r²SCAN gives the lead germanide PbGe3 in #115 (+1% biaxial strain in the (110) plane) a lattice parameter along the a axis of 4.227 Å, a c of 6.135 Å, a volumetric mass density of 6.441 g/cm³, an average nearest-neighbor distance ⟨d_NN⟩ of 2.569 Å, a shortest bond length from Ge to its first coordination sphere of 2.524 Å and a maximum first-shell Ge–neighbour separation r_max of 2.705 Å.
r²SCAN predicts that intermetallic Au2Pb5 in #166 (at 0.5 GPa) has a lattice parameter along the a axis of 4.746 Å, a c of 31.16 Å, a volumetric mass density of 11.72 g/cm³, an average nearest-neighbor distance ⟨d_NN⟩ of 2.980 Å, a shortest bond length from Pb to its first coordination sphere of 2.923 Å and a maximum first-shell Pb–neighbour separation r_max of 3.580 Å.
GGA-PBEsol gives intermetallic Ru3Al2Co7 in #156 a lattice parameter along the a axis of 2.609 Å, a c of 23.69 Å, a volumetric mass density of 9.150 g/cm³ and an average nearest-neighbor distance ⟨d_NN⟩ of 2.458 Å.
r²SCAN predicts that AlSiSb in #156 (-1.5% biaxial strain in the (11-20) plane) has a lattice parameter along the a axis of 4.149 Å, a c of 10.25 Å, a volumetric mass density of 3.799 g/cm³, an average nearest-neighbor distance ⟨d_NN⟩ of 2.520 Å, a shortest bond length from Si to its first coordination sphere of 2.437 Å and a maximum first-shell Si–neighbour separation r_max of 2.581 Å.
r²SCAN gives Pb7S3Se3Te in #160 (-2% biaxial strain in the (0001) plane) a lattice parameter along the a axis of 4.256 Å, a c of 75.97 Å, a volumetric mass density of 7.989 g/cm³, an average nearest-neighbor distance ⟨d_NN⟩ of 3.030 Å, a shortest bond length from Te to its first coordination sphere of 3.203 Å and a maximum first-shell Te–neighbour separation r_max of 3.203 Å.
Experimentally, SiSeS (phase not stated) has a density of 2.63 g/cm³ (orthorhombic, shock-synthesised). HSE06+D3 gives SiSeS in #57 (Pbcm order with 33% unlike pairs) a lattice parameter along the a axis of 10.27 Å, a b lattice parameter of 5.752 Å, a c of 5.684 Å, a volumetric mass density of 2.753 g/cm³ and an average nearest-neighbor distance ⟨d_NN⟩ of 2.176 Å.
r²SCAN predicts that the barium strontium ruthenium oxide Ba2SrRu3O9 in #166 (at 3 GPa) has a lattice parameter along the a axis of 5.648 Å, a c of 21.39 Å, a volumetric mass density of 6.824 g/cm³, an average nearest-neighbor distance ⟨d_NN⟩ of 2.144 Å, a shortest bond length from Sr to its first coordination sphere of 2.824 Å and a maximum first-shell Sr–neighbour separation r_max of 2.856 Å.
GGA-PBEsol predicts that intermetallic CeZnIn in #194 (+1.5% biaxial strain in the (11-20) plane) has a lattice parameter along the a axis of 4.808 Å, a c of 6.953 Å, a volumetric mass density of 7.735 g/cm³, an average nearest-neighbor distance ⟨d_NN⟩ of 2.910 Å, a shortest bond length from Ce to its first coordination sphere of 3.244 Å and a maximum first-shell Ce–neighbour separation r_max of 3.476 Å.
HSE06 predicts that the strontium lanthanum niobium oxide Sr2LaNbO6 in #12 has a lattice parameter along the a axis of 10.18 Å, a b lattice parameter of 5.965 Å, a c of 5.996 Å, a volumetric mass density of 5.537 g/cm³, an average nearest-neighbor distance ⟨d_NN⟩ of 2.135 Å and an angle β between the conventional lattice vectors a and c of 124.1 °.
In the lab, C4H12Cl2CoN20 (P4nc) at ambient pressure shows a = 9.739, c = 8.414 Å (153 K, diffraction). r²SCAN gives C4H12Cl2CoN20 in #104 (at 16 GPa) a lattice parameter along the a axis of 8.730 Å, a c of 7.775 Å, a volumetric mass density of 2.635 g/cm³, an average nearest-neighbor distance ⟨d_NN⟩ of 1.210 Å, a shortest bond length from H to its first coordination sphere of 1.005 Å and a maximum first-shell H–neighbour separation r_max of 1.024 Å.
r²SCAN gives intermetallic Rh3Pt4 in #71 a lattice parameter along the a axis of 2.749 Å, a b lattice parameter of 3.878 Å, a c of 19.26 Å, a volumetric mass density of 17.62 g/cm³, an average nearest-neighbor distance ⟨d_NN⟩ of 2.732 Å and a shortest bond length from Rh to its first coordination sphere of 2.725 Å.
HSE06 predicts that RbMgCrBr6 in P312 has a lattice parameter along the a axis of 6.738 Å, a c of 7.806 Å, a volumetric mass density of 3.469 g/cm³ and an average nearest-neighbor distance ⟨d_NN⟩ of 2.644 Å.
In experiments on GaS (3-layer polytype, R-3m) at ambient pressure, a = 3.605, c = 23.45 Å (powder X-ray diffraction). In experiments on GaS (P63/mmc) at ambient pressure, the density is 3.86 g/cm³ (298 K). HSE06+D3 predicts that the gallium sulfide GaS in #166 (at 4 GPa) has a lattice parameter along the a axis of 3.516 Å, a c of 22.11 Å, a volumetric mass density of 4.284 g/cm³, an average nearest-neighbor distance ⟨d_NN⟩ of 2.297 Å, a shortest bond length from Ga to its first coordination sphere of 2.297 Å and a maximum first-shell Ga–neighbour separation r_max of 2.411 Å.
Experimentally, unstrained Cu2BaSiSe4 (trigonal) has a density of 5.281 g/cm³ (single crystal, calculated from X-ray cell). HSE06 gives Cu2BaSiSe4 in #23 (+0.8% uniaxial strain along [100]) a lattice parameter along the a axis of 6.516 Å, a b lattice parameter of 7.548 Å, a c of 8.300 Å, a volumetric mass density of 4.949 g/cm³, an average nearest-neighbor distance ⟨d_NN⟩ of 2.434 Å and a shortest bond length from Ba to its first coordination sphere of 3.387 Å.
r²SCAN predicts that CuAsN2 in #43 (I-4 order) has a lattice parameter along the a axis of 6.512 Å, a b lattice parameter of 6.512 Å, a c of 8.413 Å, a volumetric mass density of 6.199 g/cm³ and an average nearest-neighbor distance ⟨d_NN⟩ of 1.882 Å.
r²SCAN predicts that the zirconium titanium tungsten silicide Zr2TiWSi4 in #6 (+0.75% biaxial strain in the (001) plane) has a lattice parameter along the a axis of 5.155 Å, a b lattice parameter of 3.768 Å, a c of 6.616 Å, a volumetric mass density of 6.807 g/cm³, an average nearest-neighbor distance ⟨d_NN⟩ of 2.538 Å and a shortest bond length from W to its first coordination sphere of 2.591 Å.
In experiments on C6H3I3 (P212121), a = 4.329, b = 14.224, c = 14.515 Å (161 K, diffraction, on the paper's own axes). HSE06+D3 gives C6H3I3 in #19 (at 6 GPa) a lattice parameter along the a axis of 3.883 Å, a b lattice parameter of 13.20 Å, a c of 13.49 Å, a volumetric mass density of 4.378 g/cm³, an average nearest-neighbor distance ⟨d_NN⟩ of 1.400 Å and a shortest bond length from C to its first coordination sphere of 1.079 Å.
Experiment gives unstrained LaCoGe3 (tetragonal BaNiSn3 type, I4mm) a = 4.351, c = 9.872 Å (300 K, powder X-ray diffraction). r²SCAN gives the lanthanum cobalt germanide LaCoGe3 in #107 (-1% biaxial strain in the (001) plane) a lattice parameter along the a axis of 4.295 Å, a c of 9.912 Å, a volumetric mass density of 7.551 g/cm³, an average nearest-neighbor distance ⟨d_NN⟩ of 2.475 Å, a shortest bond length from Co to its first coordination sphere of 2.293 Å and a maximum first-shell Co–neighbour separation r_max of 2.341 Å.
r²SCAN gives Ge3Si2C in P3m1 (at 2 GPa) a lattice parameter along the a axis of 3.665 Å, a c of 18.39 Å, a volumetric mass density of 4.440 g/cm³, an average nearest-neighbor distance ⟨d_NN⟩ of 2.176 Å, a shortest bond length from Si to its first coordination sphere of 1.913 Å and a maximum first-shell Si–neighbour separation r_max of 2.398 Å.
When C24H12 (P21/c) is measured, a = 10.049, c = 16.094 Å (on the paper's own axes). HSE06+D3 gives coronene (C24H12) a lattice parameter along the a axis of 9.920 Å, a b lattice parameter of 4.762 Å, a c of 15.79 Å, a volumetric mass density of 1.429 g/cm³, an average nearest-neighbor distance ⟨d_NN⟩ of 1.193 Å and an angle β between the conventional lattice vectors a and c of 110.7 °.
As measured, BN (r-BN, R3m) at ambient pressure has a = 2.504, c = 10.01 Å. As measured, BN (rhombohedral, R3m) at ambient pressure has a density of 2.25 g/cm³. r²SCAN+rVV10 predicts that r-BN (at 1.5 GPa) has a lattice parameter along the a axis of 2.497 Å, a c of 9.444 Å, a volumetric mass density of 2.424 g/cm³, an average nearest-neighbor distance ⟨d_NN⟩ of 1.442 Å, a shortest bond length from B to its first coordination sphere of 1.442 Å and a maximum first-shell B–neighbour separation r_max of 1.442 Å.
r²SCAN gives B5Al3PSb7 in #25 (-2.4% uniaxial strain along [100]) a lattice parameter along the a axis of 3.778 Å, a b lattice parameter of 7.851 Å, a c of 11.27 Å, a volumetric mass density of 5.057 g/cm³, an average nearest-neighbor distance ⟨d_NN⟩ of 2.298 Å and a shortest bond length from P to its first coordination sphere of 2.022 Å.
GGA-PBEsol gives Fe7Ir in P4/mmm a lattice parameter along the a axis of 4.030 Å, a c of 5.702 Å, a volumetric mass density of 10.46 g/cm³ and an average nearest-neighbor distance ⟨d_NN⟩ of 2.455 Å.
r²SCAN gives ordered Ti2PdSi1.5Ge0.5 in #38 a lattice parameter along the a axis of 3.780 Å, a b lattice parameter of 8.910 Å, a c of 8.885 Å, a volumetric mass density of 6.229 g/cm³ and an average nearest-neighbor distance ⟨d_NN⟩ of 2.456 Å.
r²SCAN gives the scandium zirconium tantalum oxide ScZrTaO6 in #102 (at 5 GPa) a lattice parameter along the a axis of 4.764 Å, a c of 9.492 Å, a volumetric mass density of 6.369 g/cm³, an average nearest-neighbor distance ⟨d_NN⟩ of 2.006 Å, a shortest bond length from Zr to its first coordination sphere of 2.074 Å and a maximum first-shell Zr–neighbour separation r_max of 2.104 Å.
r²SCAN predicts that SnGeSi4C4 in Cm (-1.2% biaxial strain in the (010) plane) has a lattice parameter along the a axis of 17.17 Å, a b lattice parameter of 3.292 Å, a c of 4.729 Å, a volumetric mass density of 4.535 g/cm³, an average nearest-neighbor distance ⟨d_NN⟩ of 1.948 Å and a shortest bond length from Ge to its first coordination sphere of 2.267 Å.
Experiment gives ZnS (P63mc) a = 3.82, c = 18.71 Å (6H) and a density of 4.099 g/cm³ (6H). HSE06 predicts that 6H-ZnS in #186 has a lattice parameter along the a axis of 3.833 Å, a c of 18.80 Å, a volumetric mass density of 4.061 g/cm³, an average nearest-neighbor distance ⟨d_NN⟩ of 2.347 Å, a shortest bond length from S to its first coordination sphere of 2.347 Å and a maximum first-shell S–neighbour separation r_max of 2.352 Å.
r²SCAN predicts that TiCu3Al8 in C222 (at 6 GPa) has a lattice parameter along the a axis of 4.914 Å, a b lattice parameter of 8.767 Å, a c of 8.164 Å, a volumetric mass density of 4.290 g/cm³, an average nearest-neighbor distance ⟨d_NN⟩ of 2.504 Å and a shortest bond length from Ti to its first coordination sphere of 2.457 Å.
rev-vdW-DF2 gives ordered VW0.5Mo0.5S4 in #44 a lattice parameter along the a axis of 3.165 Å, a b lattice parameter of 24.19 Å, a c of 5.482 Å, a volumetric mass density of 5.048 g/cm³ and an average nearest-neighbor distance ⟨d_NN⟩ of 2.381 Å.
HSE06+D3 gives GaBN2 in #187 (at 4 GPa) a lattice parameter along the a axis of 2.899 Å, a c of 6.414 Å, a volumetric mass density of 3.861 g/cm³, an average nearest-neighbor distance ⟨d_NN⟩ of 1.674 Å, a shortest bond length from Ga to its first coordination sphere of 1.674 Å and a maximum first-shell Ga–neighbour separation r_max of 1.674 Å.
r²SCAN predicts that intermetallic Au3Ag4Cu2Sn3 in #156 has a lattice parameter along the a axis of 3.102 Å, a c of 26.77 Å, a volumetric mass density of 11.21 g/cm³ and an average nearest-neighbor distance ⟨d_NN⟩ of 2.794 Å.
r²SCAN gives intermetallic Y4Co2Sn5 in #12 (-0.5% biaxial strain in the (010) plane) a lattice parameter along the a axis of 13.74 Å, a b lattice parameter of 4.442 Å, a c of 10.52 Å, a volumetric mass density of 6.993 g/cm³, an average nearest-neighbor distance ⟨d_NN⟩ of 2.741 Å and a shortest bond length from Y to its first coordination sphere of 3.049 Å.